DFT results

Calculations on YGaN2 (R-3m) with DFT-HSE06 yield a calculated electronic band gap of 2.63 eV.

With SevenNet-l3i5 (machine-learned potential), we obtain for tetragonal CuGeO$_{2}$ (P4/nmm) a V/N of 14.7 Å³ per atom.

With DFT-PBE, we obtain for FeCoNi2 (Fm-3m) an electronic density of states near the Fermi level (within about 0.2 eV) of 1.710 states/eV per atom, an average Fermi velocity of 1.994 10⁵ m/s, a near-E$_{F}$ spin polarization of -81.45 % and a largest on-site spin moment of 2.700 μB.

With PET-OMat-S (machine-learned potential), we obtain for rhombohedral Co$_{3}$NiAl$_{4}$ (R3) an elastic constant C$_{44}$ of 74.96 GPa, a ν$_{VRH}$ of 0.308, an aggregate compressional wave velocity V$_{P}$ of 6.491 km s⁻¹, a v$_{t}$ (polycrystal) of 3.419 km s⁻¹ and a Debye characteristic temperature from elastic data of 495.0 K.

Calculations on tetragonal CaAl$_{2}$HfO$_{6}$ (P4/mmm) with LDA (VWN) yield a hole effective mass m$_{h}$* harmonically averaged over directions of 0.796 m_e.

Experimentally, HAlO2 (Pnma) has a shear modulus of 117.2 GPa (by Brillouin spectroscopy, on a single crystal). Calculations on diaspore (HAlO$_{2}$) (Pnma) with MACE-MPA-0+D3(BJ) (machine-learned potential) yield an arithmetic mean of the Voigt and Reuss shear moduli of 113.8 GPa and a Hill-averaged Young's modulus of 273.8 GPa.

When Ge (Fd-3m) is measured, the Poisson's ratio is 0.28, the longitudinal speed of sound is 5400 m/s, the transverse speed of sound is 3.1 km/s (293 K) and the Debye temperature is 360 K (approximate value). Calculations on simple cubic Ge (Pm-3m) with PBE+rVV10L yield an elastic constant C$_{44}$ of 10.67 GPa, a ν$_{VRH}$ of 0.351, an aggregate compressional wave velocity V$_{P}$ of 4.127 km s⁻¹, a v$_{t}$ (polycrystal) of 1.975 km s⁻¹ and a Debye characteristic temperature from elastic data of 244.2 K.

Calculations on rhombohedral PtCoNi$_{2}$ (R3m) with PET-OMat-S (machine-learned potential) yield a softest optical mode frequency at q = 0 (negative if unstable) of 77.00 1/cm.

With SevenNet-0 (machine-learned potential), we obtain for monoclinic Cd$_{4}$SSe$_{3}$ (Pm) a V/N of 29.0 Å³ per atom.

With revPBE, we obtain for KInF4 (I-4m2) a m$_{e}$* of 0.81 m_e.

Calculations on TaNb3P4 (C2) (+3% biaxial strain in the (001) plane) with r2SCAN+D3(BJ)-ATM yield a strain energy of 37.89 meV atom⁻¹ and a direction-averaged in-plane stress σ$_{ip}$ (positive for tension) of 12.03 GPa.

Calculations on tetragonal Pb$_{2}$SnHfO$_{6}$ (P4/mmm) with LAK yield a m$_{e}$* of 0.31 m_e.

With rVV10, we obtain for tetragonal Ca$_{2}$TiRuO$_{6}$ (P4/mmm) an electronic density of states near the Fermi level (within about 0.2 eV) of 0.343 states/eV per atom and a near-E$_{F}$ spin polarization of 24.80 %.

As measured, FeCl3 (R-3) has a volume of 23.04 Å³/atom (diffraction). With DFT (LDA), we obtain for BiI3-type FeCl$_{3}$ (remark: not the ground state) a V/N of 20.8 Å³ per atom.

Calculations on orthorhombic HgB$_{2}$CGe (Pmn2$_{1}$) with DFT-r2SCAN yield an electronic density of states near the Fermi level (within about 0.2 eV) of 0.217 states/eV per atom.

With SCAN, we obtain for 3R-MoS2 (R3m) a calculated electronic band gap of 0.86 eV.